Calculated properties

GaAl6ScN8 (P3m1) was studied in r2SCAN, where its lowest photon energy hν with α ≥ 10 μm⁻¹ equals 4.360 eV, its reflectivity R(λ = 589 nm) equals 14.45 %, its optical constant n at 589 nm equals 2.227, its Im(ñ) at 589 nm equals 0.000, its optical constant n at 193 nm equals 2.729 and its Im(ñ) at 193 nm equals 0.738. Al2Ga2NAs3 (P-4m2) (+1.5% (001) biaxial strain) was studied in HSE06, where its lowest photon energy hν with α ≥ 10 μm⁻¹ equals 2.135 eV, its reflectivity R(λ = 589 nm) equals 31.62 %, its optical constant n at 589 nm equals 3.515, its Im(ñ) at 589 nm equals 0.420, its optical constant n at 193 nm equals 1.917 and its Im(ñ) at 193 nm equals 2.903. Within PBEsol, PdK2S2 (Cmc21) is found to have a lowest photon energy hν with α ≥ 10 μm⁻¹ of 2.150 eV, a reflectivity R(λ = 589 nm) of 29.42 %, an optical constant n at 589 nm of 3.318, an Im(ñ) at 589 nm of 0.397, an optical constant n at 193 nm of 1.612 and an Im(ñ) at 193 nm of 1.015. SrB2O4 (Cccm) was studied in r2SCAN-L, where its lowest photon energy hν with α ≥ 10 μm⁻¹ equals 8.207 eV, its reflectivity R(λ = 589 nm) equals 6.844 %, its optical constant n at 589 nm equals 1.709, its Im(ñ) at 589 nm equals 0.000, its optical constant n at 193 nm equals 1.891 and its Im(ñ) at 193 nm equals 0.045. In experiments on SrB2O4 (Pbcn), the refractive index is 1.65 (powder, at 589 nm, middle principal value, grain immersion). Within PBEsol, SnZrSi2O8 (I-4) (-3% (001) biaxial strain) is found to have a lowest photon energy hν with α ≥ 10 μm⁻¹ of 4.156 eV, a reflectivity R(λ = 589 nm) of 13.70 %, an optical constant n at 589 nm of 2.175, an Im(ñ) at 589 nm of 0.000, an optical constant n at 193 nm of 2.381 and an Im(ñ) at 193 nm of 0.566. Within r2SCAN, Ca3As2 (P63/mmc) is found to have a lowest photon energy hν with α ≥ 10 μm⁻¹ of 2.496 eV, a reflectivity R(λ = 589 nm) of 25.72 %, an optical constant n at 589 nm of 3.046, an Im(ñ) at 589 nm of 0.177, an optical constant n at 193 nm of 1.348 and an Im(ñ) at 193 nm of 1.596. Within GW (G0W0 from r2SCAN), Ca3CdS4 (Pmmm) is found to have a lowest photon energy hν with α ≥ 10 μm⁻¹ of 4.580 eV, a reflectivity R(λ = 589 nm) of 15.25 %, an optical constant n at 589 nm of 2.281, an Im(ñ) at 589 nm of 0.000, an optical constant n at 193 nm of 2.702 and an Im(ñ) at 193 nm of 0.966. Within r2SCAN, chalcopyrite CuBSe2 (I-42d) is found to have a lowest photon energy hν with α ≥ 10 μm⁻¹ of 2.713 eV, a reflectivity R(λ = 589 nm) of 29.86 %, an optical constant n at 589 nm of 3.410, an Im(ñ) at 589 nm of 0.002, an optical constant n at 193 nm of 2.717 and an Im(ñ) at 193 nm of 1.726. Within sX-LDA, Ga4PAsSb2 (Amm2) (at 1 GPa) is found to have a lowest photon energy hν with α ≥ 10 μm⁻¹ of 1.835 eV, a reflectivity R(λ = 589 nm) of 38.48 %, an optical constant n at 589 nm of 4.118, an Im(ñ) at 589 nm of 0.762, an optical constant n at 193 nm of 1.144 and an Im(ñ) at 193 nm of 2.561. Within r2SCAN, PdGeS (Pca21) (+0.75% (010) biaxial strain) is found to have a lowest photon energy hν with α ≥ 10 μm⁻¹ of 1.002 eV, a reflectivity R(λ = 589 nm) of 54.28 %, an optical constant n at 589 nm of 4.927, an Im(ñ) at 589 nm of 2.824, an optical constant n at 193 nm of 1.422 and an Im(ñ) at 193 nm of 1.756. Within r2SCAN, CdI3 (C2) (+2.4% (100) biaxial strain) is found to have a lowest photon energy hν with α ≥ 10 μm⁻¹ of 2.541 eV, a reflectivity R(λ = 589 nm) of 19.50 %, an optical constant n at 589 nm of 2.582, an Im(ñ) at 589 nm of 0.001, an optical constant n at 193 nm of 2.061 and an Im(ñ) at 193 nm of 0.824. Within r2SCAN+rVV10, Ni2Se3 (Cmcm) (fixed Pd2Se3 cell) is found to have a lowest photon energy hν with α ≥ 10 μm⁻¹ of 0.970 eV, a reflectivity R(λ = 589 nm) of 42.70 %, an optical constant n at 589 nm of 3.458, an Im(ñ) at 589 nm of 2.066, an optical constant n at 193 nm of 1.462 and an Im(ñ) at 193 nm of 1.193. Pb5Mg2S5Se2 (Cm) (fixed Mg2Cd5S5Se2 cell) was studied in PBEsol, where its lowest photon energy hν with α ≥ 10 μm⁻¹ equals 1.750 eV, its reflectivity R(λ = 589 nm) equals 46.27 %, its optical constant n at 589 nm equals 4.943, its Im(ñ) at 589 nm equals 1.217, its optical constant n at 193 nm equals 1.361 and its Im(ñ) at 193 nm equals 1.676. GeMg4O5 (I4/mmm) was studied in mBJ, where its lowest photon energy hν with α ≥ 10 μm⁻¹ equals 2.609 eV, its optical constant n at 589 nm equals 2.065, its Im(ñ) at 589 nm equals 0.371, its optical constant n at 193 nm equals 1.829 and its Im(ñ) at 193 nm equals 0.312. MgZnGa2Al2O8 (Imm2) (-0.5% biaxial strain in the (001) plane) was studied in r2SCAN, where its lowest photon energy hν with α ≥ 10 μm⁻¹ equals 5.391 eV, its reflectivity R(λ = 589 nm) equals 8.464 %, its optical constant n at 589 nm equals 1.821, its Im(ñ) at 589 nm equals 0.000, its optical constant n at 193 nm equals 2.039 and its Im(ñ) at 193 nm equals 0.269. CaSiF6 (R-3) was studied in HSE06, where its lowest photon energy hν with α ≥ 10 μm⁻¹ equals 10.99 eV, its reflectivity R(λ = 589 nm) equals 1.703 %, its optical constant n at 589 nm equals 1.300, its Im(ñ) at 589 nm equals 0.000, its optical constant n at 193 nm equals 1.337 and its Im(ñ) at 193 nm equals 0.000. Within HSE06, PbCaC2O6 (R-3) is found to have a lowest photon energy hν with α ≥ 10 μm⁻¹ of 5.817 eV, a reflectivity R(λ = 589 nm) of 7.913 %, an optical constant n at 589 nm of 1.783, an Im(ñ) at 589 nm of 0.000, an optical constant n at 193 nm of 2.302 and an Im(ñ) at 193 nm of 0.463. α-TeO2 (P41212) (+2% (001) biaxial strain) was studied in SCAN+rVV10, where its lowest photon energy hν with α ≥ 10 μm⁻¹ equals 3.539 eV, its reflectivity R(λ = 589 nm) equals 18.40 %, its optical constant n at 589 nm equals 2.502, its Im(ñ) at 589 nm equals 0.000, its optical constant n at 193 nm equals 1.808 and its Im(ñ) at 193 nm equals 1.413. Experiment gives unstrained TeO2 (P41212) a refractive index of 2.26 (at 633 nm). Within HSE06, BaF2 (P63/mmc) (at 8 GPa) is found to have a lowest photon energy hν with α ≥ 10 μm⁻¹ of 9.220 eV, a reflectivity R(λ = 589 nm) of 5.617 %, an optical constant n at 589 nm of 1.621, an Im(ñ) at 589 nm of 0.000, an optical constant n at 193 nm of 1.729 and an Im(ñ) at 193 nm of 0.000. Experimentally, BaF2 (Fm-3m) at ambient pressure has a refractive index of 1.47 (at 800 nm). PdGeTe3 (C2/m) was studied in SCAN, where its lowest photon energy hν with α ≥ 10 μm⁻¹ equals 1.303 eV, its reflectivity R(λ = 589 nm) equals 48.13 %, its optical constant n at 589 nm equals 3.635, its Im(ñ) at 589 nm equals 2.559, its optical constant n at 193 nm equals 1.531 and its Im(ñ) at 193 nm equals 1.999. Within r2SCAN+rVV10, ordered In0.5Al0.5Cl3 (C2) (uniaxial strain ε = +1.5% along [100]) is found to have a lowest photon energy hν with α ≥ 10 μm⁻¹ of 4.713 eV, a reflectivity R(λ = 589 nm) of 9.503 %, an optical constant n at 589 nm of 1.891, an Im(ñ) at 589 nm of 0.000, an optical constant n at 193 nm of 2.105 and an Im(ñ) at 193 nm of 0.281. CdCu2SiSe4 (Pmn21) was studied in M05, where its lowest photon energy hν with α ≥ 10 μm⁻¹ equals 3.843 eV, its reflectivity R(λ = 589 nm) equals 20.07 %, its optical constant n at 589 nm equals 2.623, its Im(ñ) at 589 nm equals 0.000, its optical constant n at 193 nm equals 2.683 and its Im(ñ) at 193 nm equals 1.377. AlGa4InN6 (Pmm2) was studied in r2SCAN, where its lowest photon energy hν with α ≥ 10 μm⁻¹ equals 3.422 eV, its reflectivity R(λ = 589 nm) equals 19.86 %, its optical constant n at 589 nm equals 2.588, its Im(ñ) at 589 nm equals 0.210, its optical constant n at 193 nm equals 2.818 and its Im(ñ) at 193 nm equals 1.137. BiInO3 (Pna21) (+2.25% biaxial strain in the (100) plane) was studied in PBEsol, where its lowest photon energy hν with α ≥ 10 μm⁻¹ equals 3.033 eV, its reflectivity R(λ = 589 nm) equals 21.81 %, its optical constant n at 589 nm equals 2.753, its Im(ñ) at 589 nm equals 0.000, its optical constant n at 193 nm equals 1.925 and its Im(ñ) at 193 nm equals 1.572. beta-SrGeP2O8 (+1.2% (001) biaxial strain) was studied in r2SCAN, where its lowest photon energy hν with α ≥ 10 μm⁻¹ equals 6.207 eV, its reflectivity R(λ = 589 nm) equals 6.583 %, its optical constant n at 589 nm equals 1.690, its Im(ñ) at 589 nm equals 0.000, its optical constant n at 193 nm equals 1.940 and its Im(ñ) at 193 nm equals 0.204. Within r2SCAN, MgO (R3m) is found to have a lowest photon energy hν with α ≥ 10 μm⁻¹ of 4.995 eV, a reflectivity R(λ = 589 nm) of 6.413 %, an optical constant n at 589 nm of 1.678, an Im(ñ) at 589 nm of 0.000, an optical constant n at 193 nm of 1.863 and an Im(ñ) at 193 nm of 0.307. When MgO (Fm-3m) is measured, the refractive index is 1.74 (at 589 nm). Al2GaB2P5 (R3m) was studied in PBEsol, where its lowest photon energy hν with α ≥ 10 μm⁻¹ equals 2.757 eV, its reflectivity R(λ = 589 nm) equals 32.84 %, its optical constant n at 589 nm equals 3.682, its Im(ñ) at 589 nm equals 0.101, its optical constant n at 193 nm equals 1.532 and its Im(ñ) at 193 nm equals 2.988. Within r2SCAN, Pb3CdSSe3 (Amm2) (Pm ordering) is found to have a lowest photon energy hν with α ≥ 10 μm⁻¹ of 1.877 eV, a reflectivity R(λ = 589 nm) of 45.48 %, an optical constant n at 589 nm of 4.979, an Im(ñ) at 589 nm of 0.886, an optical constant n at 193 nm of 1.032 and an Im(ñ) at 193 nm of 1.514. ZrBa2GeO6 (P4/mmm) was studied in evGW0@PBEsol, where its lowest photon energy hν with α ≥ 10 μm⁻¹ equals 6.215 eV, its reflectivity R(λ = 589 nm) equals 11.38 %, its optical constant n at 589 nm equals 2.018, its Im(ñ) at 589 nm equals 0.000, its optical constant n at 193 nm equals 2.647 and its Im(ñ) at 193 nm equals 0.249. Within PBEsol, In2BiLaO6 (Pmn21) (-1% (010) biaxial strain) is found to have a lowest photon energy hν with α ≥ 10 μm⁻¹ of 3.352 eV, a reflectivity R(λ = 589 nm) of 19.50 %, an optical constant n at 589 nm of 2.581, an Im(ñ) at 589 nm of 0.000, an optical constant n at 193 nm of 2.016 and an Im(ñ) at 193 nm of 1.475. Bi2PbO5 (Cmc21) was studied in mBJ, where its lowest photon energy hν with α ≥ 10 μm⁻¹ equals 2.852 eV, its reflectivity R(λ = 589 nm) equals 18.31 %, its optical constant n at 589 nm equals 2.496, its Im(ñ) at 589 nm equals 0.007, its optical constant n at 193 nm equals 2.308 and its Im(ñ) at 193 nm equals 1.215. Within PBEsol, Tl2PtF6 (P-3m1) (+3% strain along [1-100], no Poisson relaxation) is found to have a lowest photon energy hν with α ≥ 10 μm⁻¹ of 3.800 eV, a reflectivity R(λ = 589 nm) of 12.90 %, an optical constant n at 589 nm of 2.121, an Im(ñ) at 589 nm of 0.002, an optical constant n at 193 nm of 2.714 and an Im(ñ) at 193 nm of 1.150.